First-principles data

[PBE+D3(BJ)] Sr2CuTl2O6 (space group Cmce, #64), uniaxial strain ε = -2.4% along [010]: electronic DOS in a window of about ±0.4 eV centered on the Fermi energy = 0.139 states/eV per atom
[PBEsol] Si5Ge2CSn2 (space group Imm2, #44), at 3 GPa: unit-cell parameter a = 3.807 angstrom, b-axis lattice constant = 3.830 angstrom, length of lattice vector c = 27.57 angstrom, mass per unit volume = 4.421 g/cm3, mean nearest-neighbor separation = 2.292 angstrom, shortest Ge–neighbor distance in the first coordination shell = 2.344 angstrom
[PBE] LuYAl2O6 (space group R32, #155): unit-cell parameter a = 5.279 angstrom, length of lattice vector c = 12.68 angstrom, mass per unit volume = 6.734 g/cm3, mean nearest-neighbor separation = 1.964 angstrom, shortest Lu–neighbor distance in the first coordination shell = 2.183 angstrom, maximum first-shell bond length around lutetium = 2.183 angstrom
[PBEsol] RuCo2Si6 (space group P-3m1, #164): minimum optical phonon frequency ω_min at the Γ point (imaginary modes negative) = 101.3 1/cm
[PBE] Sc5FeN6 (space group P-3m1, #164): total magnetic moment per atom = 0.08 μB per atom
[PBEsol] Ag (space group Fm-3m): shear sound speed (polycrystalline) = 1.792 km/s, Debye characteristic temperature from elastic data = 235.6 K; vs experimental value: transverse speed of sound = 1.59 km/s (293 K, isotropic solid), Debye temperature = 225 K (bulk)
[PBEsol] Zr2InBiTe2 (space group P-4m2, #115): mass per unit volume = 8.629 g/cm3, mean nearest-neighbor separation = 2.997 angstrom, unit-cell parameter a = 4.103 angstrom, length of lattice vector c = 8.702 angstrom, mean distance between the indium site and the 8 closest atoms = 3.008 angstrom
[PBE] Pb2SeTe (space group R-3m, #166): computed lowest direct band-gap energy E_dir = 0.480 eV; vs experimental value: PbSe0.5Te0.5 (alloy, Fm-3m): band gap = 0.3 eV (300 K, optical gap)
[PBEsol] Ti2HfCN2 (space group Imm2, #44), uniaxial strain ε = -0.5% along [100]: unit-cell parameter a = 3.064 angstrom, b-axis lattice constant = 4.338 angstrom, length of lattice vector c = 9.260 angstrom, mass per unit volume = 8.479 g/cm3, mean nearest-neighbor separation = 2.132 angstrom, shortest Hf–neighbor distance in the first coordination shell = 2.169 angstrom
[MACE-MPA-0+D3(BJ) (machine-learned potential)] TiSi2O6 (space group C2, #5), (001) in-plane biaxial strain of -1.5%: strain energy per atom = 1.397 meV/atom, mean in-plane stress σ_∥ (positive = tensile) = -1.016 GPa
[HSE06] GaAlPSb (space group Pmm2, #25), at the lattice parameters of GaAlAsSb (remark: doubtful: the step to a band edge, which was taken from another method's bands, may not hold here): computed E_g = 0.82 eV
[r2SCAN] YFe3 (space group R-3m, #166): computed E_g = 0.00 eV
[HSE06@PBE] PbGePAs (space group R3m, #160), at the lattice parameters of PbSnPAs (remark: doubtful: the gap is so narrow that the bands may be crossed or inverted): computed E_g = 0.03 eV
[PBE] BaSrOS (space group R3m): unit-cell parameter a = 4.106 angstrom, length of lattice vector c = 20.44 angstrom, mass per unit volume = 4.557 g/cm3, mean nearest-neighbor separation = 2.838 angstrom
[PBE+D4] BaMgSe2 (space group R-3m, #166): mean atomic volume = 27.4 A^3/atom
[rev-vdW-DF2] AgCuAl2 (space group P2/m), +2.4% biaxial strain in the (001) plane, other dimensions held: D(E_F) = 0.324 states/eV per atom, mean Fermi speed = 9.302 10⁵ m/s, strain energy per atom = 11.05 meV/atom, mean in-plane stress σ_∥ (positive = tensile) = 4.535 GPa
[PBEsol] TbYAl4 (space group P6/mmm, #191): unit-cell parameter a = 4.522 angstrom, length of lattice vector c = 6.921 angstrom, mass per unit volume = 4.820 g/cm3, mean nearest-neighbor separation = 2.784 angstrom, shortest Tb–neighbor distance in the first coordination shell = 3.126 angstrom, maximum first-shell bond length around terbium = 3.461 angstrom
[r2SCAN] InFeF4 (space group C2/c): maximum local spin moment = 4.230 μB
[HSE06+D3(BJ)-ATM] HfSi4C5 (space group R3m, #160): computed lowest direct band-gap energy E_dir = 2.127 eV
[EAM (force field)] TaWMo6 (space group Pm): mean atomic volume = 15.9 A^3/atom
[PBE] InGaPAs (space group I212121, #24), uniaxial strain ∥ [010]: -1.5%, transverse dimensions constant: computed lowest direct band-gap energy E_dir = 0.284 eV
[MACE-MPA-0 (machine-learned potential)] Ba3Al2TiO8 (space group Cm, #8): minimum optical phonon frequency ω_min at the Γ point (imaginary modes negative) = 59.60 1/cm
[PBEsol] AgCo2Sn (space group F-43m, #216): formation energy = 0.33 eV atom⁻¹
[r2SCAN] wurtzite InAs (space group P63mc): mean atomic volume = 28.3 A^3/atom; vs experimental value: InAs (F-43m): volume = 27.79 Å³/atom (diffraction)